Computed values

YCuSe2 (space group P21/c)
functional: r²SCAN
volume: 21.1 Å³/atom

BIBO (space group R$\bar{3}$, No. 148)
functional: G0W0 with spin-orbit coupling
computed band-gap energy: 6.25 eV
expt.: BiB3O6 (C2): band gap 4.55 eV (single crystal)

LiZn$_2$GaO$_4$ (space group Pc, No. 7), compare: mixture
functional: LDA
V$_0$ (LDA): 10.79 Å³/atom
LDA-calculated formation enthalpy ΔH$_f$ at 0 K: -1.989 eV per atom

LaNiGa2 (space group Cmcm)
functional: r²SCAN
E$_{hull}$ (compound itself excluded from the hull): 27 meV/atom
DOS(E$_F$): 0.49 per eV per atom

LaIrIn (space group Pnma, No. 62), (210) slab
functional: PET-MAD
ΔE$_{ads}$ of undissociated CH$_4$ (relaxed and computed with an ML potential): -0.29 eV
E$_{ads}$(dissociated CH$_4$, adjacent fragments, MLIP//MLIP): -0.32 eV

Zn$_2$Th$_5$As$_2$N$_6$ (space group P$\bar{3}$m1, No. 164)
functional: r²SCAN
density: 9.39 g cm⁻³
E$_{hull}$ (compound itself excluded from the hull): 20 meV/atom
E$_{coh}$: 6.02 eV per atom

tetragonal ytterbium dicarbide
functional: r²SCAN+rVV10
remark: the magnetic order is undecided
net spin moment: 0.00 μB per atom

Li$_2$SnS$_3$ (space group Cc, No. 9)
functional: r²SCAN+rVV10
net spin moment: 0.00 μB per atom

O$_{3c}$ vacancy with one Y neighbor in HfO$_2$ under Δμ(O) = −2 eV
functional: VASP (PBEsol, Makov-Payne)
remark: Fermi level 2 eV below the conduction edge
energy of formation: 2.33 eV

RaAuSb (space group P6$_3$/mmc, No. 194), (21$\bar{3}$0) slab
functional: r²SCAN+rVV10
surface energy: 0.76 J m-2

calcium scandium oxide (space group Fd$\bar{3}$m, No. 227)
functional: the learned potential PET-MAD, at its own relaxed structure and not DFT's
volume after relaxation with a machine learning potential: 13.29 Å³/atom
MLFF-predicted E$_{form}$ after MLFF relaxation: -3.691 eV per atom
energy relative to competing phases from a machine-learning potential at its own optimized geometries: 14 meV/atom
expt.: CaSc2O4 (Pnma): volume 12.20 Å³/atom (diffraction)

ZnAl2Ir2O7 (space group R3m), (11-20) surface
functional: r²SCAN
ionization potential: 4.77 eV

Si: silicon with 2 N and 1 H added, in charge state +1, structure 43b857
functional: our DFT code (PBEsol)
E$_{rel}$ (start = 0): -0.15 eV

KAc$_2$Te$_3$ (space group P$\bar{3}$m1, No. 164)
functional: r²SCAN
density: 6.04 g cm⁻³
E$_{coh}$: 4.22 eV per atom
DOS(E$_F$): 0.299 per eV per atom

Th3RhIr2Sn3 (space group P3m1)
functional: r²SCAN
remark: the magnetic order is undecided
net spin moment: 0.21 μB per atom

VSbO$_5$ (space group C2/c, No. 15)
functional: r²SCAN+rVV10
density: 4.25 g cm⁻³
E$_{hull}$ (compound itself excluded from the hull): -15 meV/atom
E$_{coh}$: 5.15 eV per atom

LaThNi$_4$ (space group F$\bar{4}$3m, No. 216)
functional: r²SCAN
formation energy from the elements: -0.27 eV per atom

Ca$_2$SnS$_4$ (space group Cmmm, No. 65)
functional: r²SCAN
net spin moment: 0.00 μB per atom

Cd-doped Al$_{10}$Ga$_{22}$In$_4$N$_{36}$
functional: VASP (PBE+U)
capture barrier for holes: 0.135 eV
photoluminescence energy: 2.28 eV

C-doped Al$_{10}$Ga$_{26}$N$_{36}$
functional: HSE06 with charge correction, and PBE+U band edges corrected to HSE06
trap energy E$_T$ − E$_V$: 1.157 eV
photoluminescence energy: 2.25 eV

Na$_2$SnS$_2$ (space group Pnma, No. 62)
functional: r²SCAN+rVV10
formation energy from the elements: -1.00 eV per atom

(H3O)Br (space group R3m)
functional: r²SCAN
net spin moment: 0.00 μB per atom

AcPdGaSi$_2$ (space group I4mm, No. 107)
functional: r²SCAN
computed band-gap energy: 0.00 eV

zircon-type scandium orthoarsenate
functional: r²SCAN
net spin moment: 0.00 μB per atom

antiperovskite Ca$_3$PN (space group Pnma, No. 62), (100) slab
functional: r²SCAN+rVV10
surface energy: 1.00 J m-2

pyrite-type nickel diselenide
functional: r²SCAN+rVV10
density: 6.69 g cm⁻³
E$_{hull}$ (compound itself excluded from the hull): -42 meV/atom
E$_{coh}$: 3.78 eV per atom
DOS(E$_F$): 0.18 per eV per atom
expt.: density 6.72 g/cm³ (pyrite, powder, 298 K, pycnometry)

U$_2$Pt$_2$In (space group P4/mbm, No. 127)
functional: r²SCAN
density: 14.41 g cm⁻³
E$_{hull}$ (compound itself excluded from the hull): -19 meV/atom
E$_{coh}$: 5.74 eV per atom
DOS(E$_F$): 1.02 per eV per atom

Mg$_2$CuAs$_2$ (space group P3m1, No. 156)
functional: r²SCAN
formation energy from the elements: -0.44 eV per atom

RhOF (space group Pmn2$_1$, No. 31)
functional: r²SCAN
K$_0$: 158 GPa

NaSi(CN2)N (space group Pca21)
functional: r²SCAN
net spin moment: 0.00 μB per atom

ThSnF$_6$ (space group P2$_1$, No. 4)
functional: HSE
computed band-gap energy: 5.82 eV

AuBO$_3$ (space group P6$_3$/mmc, No. 194)
functional: r²SCAN+rVV10
net spin moment: 0.00 μB per atom